Computed values

[r2SCAN] Lu2O3 [Ia-3]: ρ = 9.51 g cm⁻³, E_hull (compound itself excluded from the hull) = -601 meV atom⁻¹, cohesive energy of the solid = 7.30 eV atom⁻¹ [measured: density 9.41 g/cm³ (cubic, 298 K)]
[HSE06] RbBaTaS4 [No. 62]: computed min. direct gap = 3.39 eV
[HSE06] CuGa2AsTe2 [No. 119]: lattice contribution to the thermal conductivity at room temperature, maximum over all directions (Boltzmann transport, HSE06) = 13.80 W/(m·K)
[r²SCAN+rVV10] Hf2Pt3 [I4/mmm]: formation enthalpy = -1.2 eV atom⁻¹
[r²SCAN+rVV10] Hg5Te4Se [No. 82]: net magnetization = 0.0 μ_B/atom
[rev-vdW-DF2] LaZnSn [No. 194]: volume per atom = 26 Å³/atom
[r2SCAN] Sc3MgIr2 [P4/mmm]: bulk elastic modulus = 85 GPa
[Boltzmann equation in the hybrid HSE06] FeO [C2/c] (remark: without scattering by spins): ratio of maximum to minimum directional lattice thermal conductivity at room temperature from the Boltzmann transport equation with HSE06 = 1.54, phonon thermal conductivity κ_ph in the direction where it is lowest, from the Boltzmann equation with HSE06 at room temperature = 6.09 W/(m·K), orientationally averaged κ_ph at room temperature from the BTE with HSE06 force constants = 8.14 W/(m·K), κ_l,avg (HSE06, T = 300 K, grain size 20 nm) = 4.42 W/(m·K) [measured: FeO (Fm-3m): thermal conductivity 2.3 W/(m K) (polycrystal, 298 K, laser flash)]